Calculated properties

At the LDA level, ordered GeZr₀.₅Hf₀.₅O₃ (space group P4/mmm) shows a calculated band gap of 1.27 eV. In experiments on PbHfO3 (perovskite, Pbam), the band gap is 3.4 eV (optical measurement). According to HSE06, PbHfO₃ (lead hafnium oxide) (space group P4mm) has a calculated band gap of 3.26 eV. At the SevenNet-l3i5 (machine-learned potential) level, ordered Sn₀.₅Si₁.₅GeC (space group Cm) (remark: doubtful: it relaxed to a cell whose proportions differ from the given one's by over 8%) shows a lowest optical phonon at the zone centre (negative if imaginary) of 86.81 cm⁻¹. At the SevenNet-l3i5 (machine-learned potential) level, intermetallic WRh₃ (space group P6₃/mmc) ((0001) plane strained biaxially by +2%, remaining dimensions unchanged) shows an energy relative to the unstrained cell of 20.64 meV/atom and a mean in-plane stress, positive in tension of 10.81 GPa. At the MACE-MPA-0 (machine-learned potential) level, InGaAsSb (space group R3m) shows a volume of 29.7 Å³/atom. In experiments on PbTiO3 (distorted CaTiO3 type, P4mm), the formation enthalpy is -2.485 eV/atom (298 K). At the MACE-MPA-0 (machine-learned potential) level, PbTiO₃ (lead titanium oxide) (space group I4/mcm) shows a formation energy of -2.43 eV/atom. At the PBEsol level, TaCr₃Si₄ (tantalum chromium silicide) (space group R3) (ε_[0001] = +3%, uniaxial) shows a density of states within about 0.2 eV of the Fermi level of 0.909 states/eV per atom, an energy relative to the unstrained cell of 10.23 meV/atom and a uniaxial stress, positive in tension of 8.516 GPa. According to r²SCAN, PtNiSi₂ (platinum nickel silicide) (space group Pmc2₁) ([010] axis strained by +3.6%, remaining dimensions unchanged) has a calculated band gap of 0.00 eV. According to r²SCAN, CdSc2O4 (space group Fd-3m) (remark: doubtful) has a hole mass (harmonic mean over directions) of 0.943 m_e. According to r²SCAN, Sc₂AlN₃ (scandium aluminum nitride) (space group P3̄m1) has a volume of 10.4 Å³/atom. At the PBE+D3(BJ) level, ordered W₀.₅Mo₀.₅S₁.₅Se₀.₅ (space group P3m1) (biaxially strained by -1.5% in the (0001) plane) shows an energy relative to the unstrained cell of 7.574 meV/atom and a mean in-plane stress, positive in tension of -4.398 GPa. At the PBE level, DyNi₉Ge₄ (dysprosium nickel germanide) (space group I4/mcm) shows a volume of 13.1 Å³/atom.